Simulation summary

| Compound | Symmetry | Case | Method | Remark | Result | observed |
|---|---|---|---|---|---|---|
| Mg2Cu3Ge | R-3m | - | PBEsol | - | cell volume per atom 14 Å^3/atom | - |
| ScAs₃Se₆ | R3m, No. 160 | - | vdW-DF-cx | - | cell volume per atom 23 Å^3/atom | - |
| KGeSb | R3m, No. 160 | - | PET-OMat-S (machine-learned potential) | - | E_f -0.3 eV/atom | - |
| CdPbSe₂ | R3̄m, No. 166 | +1% [0001] uniaxial strain | r2SCAN | without LO-TO splitting | highest optical phonon frequency at Γ 155 cm⁻¹ | - |
| TiLaAs₂ | R3̄m, No. 166 | - | HSE06 | - | E_f -1.3 eV/atom | - |
| Al₄NP₂As | Cm, No. 8 | at the lattice parameters of Ga₄NP₂As | GW (G0W0@r2SCAN) | - | calculated band gap 1.3 eV | - |
| ScPdIn2 | P4/mmm | - | PET-MAD-S 1.6 (machine-learned potential) | - | C44 48.90 GPa; polycrystalline Poisson's ratio ν (Hill average) 0.315; speed of sound (longitudinal, polycrystalline) 3.994 km s⁻¹; aggregate shear-wave velocity V_S 2.075 km s⁻¹; θ_D from the mean sound velocity 255.6 K | - |
| SnIn | P4/mmm, No. 123 | pressure: 4 GPa | PBEsol | - | frequency of the lowest Γ-point optical mode (negative values denote imaginary frequencies) 32.19 cm⁻¹ | - |
| Pb3HgSTe3 | R3m | - | r2SCAN | doubtful: the gap is so narrow that the bands may be inverted | electron band mass 0.19 m0 | - |
| ScTaO4 | Pnc2 | - | PBEsol | - | directionally averaged hole effective mass (harmonic mean) 2.479 m0; Hill shear modulus 74.53 GPa; aggregate Young's modulus Y (VRH) 196.6 GPa; polycrystalline Poisson's ratio ν (Hill average) 0.319; speed of sound (longitudinal, polycrystalline) 6.353 km s⁻¹ | - |
| Ag₃AsSe₄ | P4̄3m, No. 215 | - | PBEsol | - | bulk elastic modulus 58 GPa | - |
| SnAg₂MgSe₄ | I4̄2m, No. 121 | +0.5% (100) biaxial strain | HSEsol | - | frequency of the lowest Γ-point optical mode (negative values denote imaginary frequencies) 38.05 cm⁻¹ | - |
| Ga₂In₃N₅ | I4̄m2, No. 119 | - | r2SCANh | - | calculated band gap 1.0 eV | - |
| W₄C₃ | I4/mmm, No. 139 | - | r2SCAN+D3(BJ) | - | cell volume per atom 11 Å^3/atom | - |
| InGaBAlP₄ | Pm, No. 6 | -3.6% strain along the [001] axis, no transverse cell relaxation | LDA | - | E_strain 15.13 meV per atom; uniaxial tensile stress (negative in compression) -7.348 GPa | - |
| CsMgAuS2 | Cmme | - | PET-OMat-S (machine-learned potential) | - | cell volume per atom 28 Å^3/atom | - |
| Ba₂CN₂Cl₂ | C2/m, No. 12 | - | r2SCAN | - | density 3.679 g/cm3; average distance from each atom to its closest neighbor 2.225 angstrom; unit cell dimension a 10.02 angstrom; lattice parameter b 4.584 angstrom; c lattice constant 7.637 angstrom; conventional unit-cell parameter β 97.20 ° | - |
| Si₂N₂O | Cc, No. 9 | - | r2SCAN | - | average distance between Si and its 4 nearest neighbours 1.709 angstrom | - |
| Ir₃V | P6₃/mmc, No. 194 | - | HSE06 | - | electronic DOS in a window of about ±0.2 eV centered on the Fermi energy 0.302 states/eV per atom | - |
| Ba2TaSnO6 | Fm-3m | - | r2SCAN | - | cell volume per atom 15 Å^3/atom | - |
| Ga2AsPS6Se2 | P1 | - | MGGAC | - | electron band mass 0.91 m0 | - |
| AuAg₃Te₂ | R32, No. 155 | - | LDA | - | calculated min. direct gap 0.976 eV | AuAg3Te2 (cubic petzite, I4132): band gap 0.58 eV (powder, 300 K, UV-Vis-NIR diffuse reflectance) |
| Ga5AlN6 | Cmmm | -2% biaxial strain in the (001) plane | HSE06 | - | calculated min. direct gap 2.993 eV | - |
| SnCdAu₂S₃Se | Cm, No. 8 | - | HSE06 | - | calculated min. direct gap 1.345 eV | - |